compound	symmetry	system	theory	result	lab value
SnInAu2	P-6m2	1 + 1 superlattice	DFT (PBEsol)	transverse acoustic velocity v_T in polycrystalline form 1.382 km s⁻¹; elastic Debye temperature θ_D 165.8 K	-
ordered In2Se0.5S0.5	R3m	1 + 1 superlattice	HSE06 hybrid DFT	theoretical electronic band gap 0.00 eV	-
ZnNi4Ta	F-43m	-	HISS	theoretical electronic band gap 0.00 eV	-
Mg3ZnSeSTe2	Pmm2	1 + 1 superlattice	PET-MAD-S 1.6 (machine-learned potential)	V/N 27.7 Å^3/atom	-
Co3Ir2	I4/mmm	-	MGGAC	density of states N(E) averaged over approximately E_F ± 0.4 eV 0.916 states/eV per atom; spin polarization near the Fermi level -28.21 %; largest on-site spin moment 2.101 Bohr magnetons	-
Nb6AlSb	Pm-3	1 + 1 superlattice	SevenNet-0 (machine-learned potential)	V/N 18.3 Å^3/atom	-
Sb2SSe2	-	sheet	HSE03	electron affinity (EA) 4.79 eV	-
orthorhombic PtSi	Pnma	-	HSE06 hybrid DFT	V/N 14.9 Å^3/atom	volume = 14.79 Å³/atom (diffraction)
MgSiAsP	I212121	1 + 1 superlattice	SCAN+rVV10	E_f -0.45 eV/atom	-
ordered AgAuSn0.5Ge0.5O2	C2	1 + 1 superlattice	WC	theoretical electronic band gap 0.83 eV	-
ZnIr2La2	Immm	-	DFT (PBEsol)	V/N 21.3 Å^3/atom	-
Ga2Te3	I4_1md	-	HSE06 hybrid DFT	optical absorption threshold at 10 per micron 2.962 eV; R(589 nm) 24.27 %; refractive index at a wavelength of 589 nm 2.941; extinction coefficient κ (λ = 589 nm) 0.055; refractive index at a wavelength of 193 nm 1.864; extinction coefficient κ (λ = 193 nm) 2.124	-